Simulation summary

Within r2SCAN, trigonal LaYO3 [P3m1] (under biaxial strain of -1.5% in the (10-10) plane) (remark: without LO-TO splitting) is found to have a highest zone-center phonon frequency of 500 cm⁻¹.
Within PBEsol, tetragonal In2PAs [P-4m2] (P = 2 GPa) (remark: without LO-TO splitting) is found to have a highest zone-center phonon frequency of 312 cm⁻¹.
A sheet of SnS2 was studied in PBEsol (remark: without LO-TO splitting), where its highest zone-center phonon frequency equals 358 cm⁻¹.
orthorhombic TiW [Cmmm] was studied in LDA (remark: without LO-TO splitting), where its highest zone-center phonon frequency equals 249 cm⁻¹.
rhombohedral Mg2Zn5S6Se [R3m] was studied in SevenNet-l3i5 (machine-learned potential) (remark: without LO-TO splitting), where its highest zone-center phonon frequency equals 378 cm⁻¹.
Within PBE, monoclinic Hf2GeSiO8 [C2] (remark: without LO-TO splitting) is found to have a highest zone-center phonon frequency of 1050 cm⁻¹.
hexagonal RbVCl3 [P63/mmc] (under biaxial strain of +1.5% in the (0001) plane) was studied in MACE-MPA-0 (machine-learned potential) (remark: without LO-TO splitting), where its highest zone-center phonon frequency equals 252 cm⁻¹.
cubic Li2S was studied in PBEsol (remark: without LO-TO splitting), where its highest zone-center phonon frequency equals 388 cm⁻¹. Measurements on it find a highest zone-centre phonon of 373 cm⁻¹ (powder, Raman spectroscopy).
Within MACE-MPA-0 (machine-learned potential), GaTaC2 [R3m] (on the lattice of GaVC2) (remark: without LO-TO splitting) is found to have a highest zone-center phonon frequency of 641 cm⁻¹.
Within PBE, hexagonal ReO3 [P6322] (under biaxial strain of +3% in the (0001) plane) (remark: without LO-TO splitting) is found to have a highest zone-center phonon frequency of 841 cm⁻¹.
Within MACE-MPA-0 (machine-learned potential), orthorhombic Pd2Pt3Ni3 [Pmmm] (remark: without LO-TO splitting) is found to have a highest zone-center phonon frequency of 225 cm⁻¹.
Within rVV10, monoclinic Ge4SSe2Te [Pm] (remark: without LO-TO splitting) is found to have a highest zone-center phonon frequency of 273 cm⁻¹.